Simulation summary

| crystal | symmetry | case | lab value | method | remark | result |
|---|---|---|---|---|---|---|
| AsIn6P4Sb | C2, monoclinic | shear strain of +3.6% between the [100] and [010] directions | - | PET-MAD-S 1.6+D3(BJ) (machine-learned potential) | - | E_strained − E_unstrained 3.806 meV atom⁻¹; tangential stress 1.306 GPa |
| zinc-blende CSi | - | - | highest zone-centre phonon 797.5 cm⁻¹ (3C (zinc blende), 292 K, FTIR reflectance) | PBEsol | without LO-TO splitting | top zone-centre optical mode 786 cm^-1 |
| BiO6ScSn2 | Imm2, orthorhombic | at a pressure of 4 GPa | - | PBE | - | lattice parameter a 5.910 Å; b-axis lattice constant 8.202 Å; c 6.028 Å; mass density 6.676 g cm⁻³; average nearest-neighbor distance 2.076 Å; d_min(O–first shell) 1.970 Å |
| O10PdPtTe4 | P-1, triclinic | - | - | rVV10 | - | atomic volume 15.3 Å3/atom |
| BiFeLa2O6 | R-3, rhombohedral | - | - | LDA | - | magnetization M 0.50 μB/atom |
| phi-AgIn2 | I4/mcm, tetragonal | - | - | r2SCAN | - | mass density 8.307 g cm⁻³; average nearest-neighbor distance 2.933 Å |
| Ba2TaTiO6 | Fm-3m | - | - | PBE | doubtful: it includes the strain energy of another functional's geometry | formation enthalpy -3.12 eV atom⁻¹ |
| Bi4GeSnTe8 | C2/m, monoclinic | - | - | PBE | - | d_min(Te–first shell) 3.008 Å; longest Te bond length in the first coordination shell 3.377 Å |
| CSeZnZr | P3m1, trigonal | - | - | HSE06@PBE | - | theoretical band gap 1.22 eV |
| MgO2Sn | P2_1/m, monoclinic | - | - | r2SCAN+rVV10 | - | theoretical smallest valence-to-conduction band gap at the same k-point 2.534 eV |
| CdHgSTe | R3m, rhombohedral | - | - | MACE-MPA-0 (machine-learned potential) | - | atomic volume 31.9 Å3/atom |
| cubic O3SrV | Pm-3m, cubic | (110) plane strained biaxially by -1.5% | - | PBE | - | mass density 5.446 g cm⁻³; average nearest-neighbor distance 2.075 Å; d_min(O–first shell) 1.907 Å; longest O bond length in the first coordination shell 1.931 Å; strain along the (110) plane normal 0.991 % |
| Ge2HfNbO8 | C222, orthorhombic | uniaxial ε_[010] = +2.4%, ε_⊥ = 0 | - | PET-OMat-S (machine-learned potential) | - | E_strained − E_unstrained 4.559 meV atom⁻¹; uniaxial normal stress (compression negative) 4.605 GPa |
| F2HK | I4/mcm, tetragonal | under uniaxial strain of -0.75% in the [100] direction | - | LDA | - | E_strained − E_unstrained 0.175 meV atom⁻¹; uniaxial normal stress (compression negative) -0.357 GPa |
| Hf3InN4 | Pm-3m | - | - | PET-OMAD-S (machine-learned potential) | - | formation enthalpy -1.29 eV atom⁻¹ |
| AuBrClIn | Amm2, orthorhombic | - | - | optB88-vdW | - | formation enthalpy -0.61 eV atom⁻¹ |
| Cu4Ga3InO8 | C2/m, monoclinic | (001) plane strained biaxially by -1.6% | - | LDA | - | atomic volume 11.0 Å3/atom |
| Nb3O8V | Cmmm, orthorhombic | - | - | vdW-DF | not the ground state | magnetization M 0.27 μB/atom |
| wurtzite CdTe | P6_3mc, hexagonal | shear strain of +2.25% between the [0001] and [1-100] directions | CdTe (P63mc): band gap 1.47 eV (film, UV-Vis absorption) | PBE0 | - | theoretical smallest valence-to-conduction band gap at the same k-point 1.938 eV |
| O4SiZr | P-4m2, tetragonal | - | O4SiZr (I41/amd): band gap 7.1 eV (estimate from synchrotron-excited luminescence spectra) | PBE0 | - | theoretical band gap 4.55 eV |
| Ba7CaO24Zr8 | Pm-3m, cubic | - | - | PBEsol | doubtful: it includes the strain energy of another functional's geometry | formation enthalpy -3.37 eV atom⁻¹ |
| BiFe2O6Ru | R3, rhombohedral | at a pressure of 3 GPa | - | PBEsol | - | electronic density of states near the Fermi level (within about 0.2 eV) 0.549 states/eV per atom; spin polarisation near the Fermi level -83.96 %; max. atomic spin moment m_s 3.591 μ_B |
| Li7Mg | P-6m2, hexagonal | (0001) plane strained biaxially by +2.4% | - | PBEsol | - | electronic density of states near the Fermi level (within about 0.2 eV) 0.491 states/eV per atom |
| Sr2AlBiO6 | P4/mmm | - | - | PBE | - | theoretical band gap 0.00 eV |
| B2 NbRu | Pm-3m, cubic | - | - | PBE | - | electronic density of states near the Fermi level (within about 0.2 eV) 1.617 states/eV per atom; average electron speed at the Fermi level 3.283 10⁵ m/s |
| In2S3 | R-3c, rhombohedral | - | In2S3 (β, I41/amd): smallest direct gap 2.03 eV (300 K, optical) | PBE0 | - | theoretical smallest valence-to-conduction band gap at the same k-point 2.072 eV |
| OSb | Pm-3m, cubic | - | - | PBEsol | - | atomic volume 16.4 Å3/atom |
| C5GeSi4 | P3m1, trigonal | (0001) plane strained biaxially by +1% | - | GFN1-xTB (tight binding) | - | hole effective mass (harmonic mean over directions) 1.164 m₀; E_strained − E_unstrained 3.346 meV atom⁻¹; direction-averaged in-plane stress σ_ip (positive for tension) 4.599 GPa |
| PbGe7 | P3m1 | -2% uniaxial strain along [0001] | - | PBE | - | lattice parameter a 4.186 Å; c 13.58 Å; mass density 5.768 g cm⁻³; average nearest-neighbor distance 2.514 Å; d_min(Pb–first shell) 2.661 Å; longest Pb bond length in the first coordination shell 2.717 Å |
| Hf3Se7TeZr | - | freestanding sheet | - | PBEsol | doubtful | E_vac − E_F 5.04 eV |
| BiSbTe3 | Cm | - | - | PBEsol+D3 | doubtful: it includes the strain energy of another functional's geometry | relative energy E_rel (reference: P2/m ordering) 0.742 meV atom⁻¹ |
| AlF6Ga | R-3, rhombohedral | - | - | PBE | - | lowest optical phonon frequency at Γ (imaginary shown as negative) 104.3 cm^-1; relative permittivity ε_r (electronic contribution, averaged over directions) 2.106; isotropically averaged refractive index n(λ → ∞) 1.451; n_e − n_o 0.003 |